BaO8S2Zn in R-3 | r2SCAN (remark: without LO-TO splitting) | highest zone-center phonon 1158 cm⁻¹
TiPdZnIn in F-43m | HSE06 (remark: without LO-TO splitting) | highest zone-center phonon 202 cm⁻¹
InN3Sc2 in C2/m | r2SCAN (remark: without LO-TO splitting) | highest zone-center phonon 620 cm⁻¹
CoP2RuZr in I-4m2 | PBEsol (remark: without LO-TO splitting) | highest zone-center phonon 514 cm⁻¹
GeS in P3m1 | rev-vdW-DF2 (remark: without LO-TO splitting) | highest zone-center phonon 343 cm⁻¹
zircon-type scandium vanadate in I4_1/amd | MACE-MPA-0 (machine-learned potential) (remark: without LO-TO splitting) | highest zone-center phonon 899 cm⁻¹; vs expt.: highest zone-centre phonon 914.2 cm⁻¹ (powder, Raman)
Cr2Ga in I4/mmm | GAM (remark: without LO-TO splitting) | highest zone-center phonon 363 cm⁻¹
Ge2STe in R3m, at 4 GPa | rVV10 (remark: without LO-TO splitting) | highest zone-center phonon 215 cm⁻¹
GaOSc3 in Pm-3m, on the lattice of Sc3AlO | r2SCAN (remark: without LO-TO splitting) | highest zone-center phonon 498 cm⁻¹
AlCuIrPd in F-43m, +1% uniaxial strain along [110], other dimensions held | r2SCAN (remark: without LO-TO splitting) | highest zone-center phonon 297 cm⁻¹
Cl3NaZn in R-3 | HISS (remark: without LO-TO splitting) | highest zone-center phonon 263 cm⁻¹
LuMo2Si2 in I4/mmm | HSE06 (remark: without LO-TO splitting) | highest zone-center phonon 484 cm⁻¹
MgPb2S4Sn in C2/m, at 3 GPa | MACE-MPA-0 (machine-learned potential) (remark: without LO-TO splitting) | highest zone-center phonon 256 cm⁻¹
EuMn2Sb2 in P3m1 | PBEsol (remark: without LO-TO splitting) | highest zone-center phonon 231 cm⁻¹
Ag8Al in I4/mmm, +1.5% biaxial strain in the (110) plane | PBEsol (remark: without LO-TO splitting) | highest zone-center phonon 203 cm⁻¹
AsCu3S4 in P-43m, at 0.5 GPa | r2SCAN (remark: without LO-TO splitting) | highest zone-center phonon 328 cm⁻¹
Cu2S3Si in Cmc2_1, +0.75% biaxial strain in the (010) plane | r2SCAN (remark: without LO-TO splitting) | highest zone-center phonon 548 cm⁻¹
ClLuO4Sb2 in P4/mmm, +1.6% biaxial strain in the (100) plane | r2SCAN (remark: without LO-TO splitting) | highest zone-center phonon 570 cm⁻¹
BeCN2 in I-4m2, +2% uniaxial strain along [001] | PBEsol (remark: without LO-TO splitting) | highest zone-center phonon 2131 cm⁻¹
GaScTe3 in Cmc2_1 | r2SCAN+D3(BJ) (remark: without LO-TO splitting) | highest zone-center phonon 249 cm⁻¹
AlVO4 (aluminum orthovanadate) in F-43m | PBEsol (remark: without LO-TO splitting) | highest zone-center phonon 1039 cm⁻¹
Ca3Bi2 (calcium bismuthide) in P-3m1 | PBEsol (remark: without LO-TO splitting) | highest zone-center phonon 173 cm⁻¹
In2IrMg4Pd in P-6m2 | MACE-MPA-0 (machine-learned potential) (remark: without LO-TO splitting) | highest zone-center phonon 287 cm⁻¹
Al2GaSb3 in P3m1 | r2SCAN (remark: without LO-TO splitting) | highest zone-center phonon 328 cm⁻¹
Mo2O6TaTi in R3 | r2SCAN (remark: without LO-TO splitting) | highest zone-center phonon 602 cm⁻¹
Ga3TiV2 in Cmmm, -1.2% uniaxial strain along [010] | HSE06 (remark: without LO-TO splitting) | highest zone-center phonon 321 cm⁻¹
AlSe in R3m | r2SCAN+D3(BJ) (remark: without LO-TO splitting) | highest zone-center phonon 465 cm⁻¹
Al2In2NP3 in Pmm2, -1.5% uniaxial strain along [010] | PET-OMAD-S (machine-learned potential) (remark: without LO-TO splitting) | highest zone-center phonon 634 cm⁻¹
Eu4PdPt in C2/m | PBEsol (remark: without LO-TO splitting) | highest zone-center phonon 124 cm⁻¹
PdTi5 in Cmmm, +1% uniaxial strain along [100] | MACE-MPA-0 (machine-learned potential) (remark: without LO-TO splitting) | highest zone-center phonon 208 cm⁻¹
ordered Mg0.5Cd0.5Se in P-4m2 | r2SCAN (remark: without LO-TO splitting) | highest zone-center phonon 314 cm⁻¹
Ni2S in Cmcm | rVV10 (remark: without LO-TO splitting) | highest zone-center phonon 343 cm⁻¹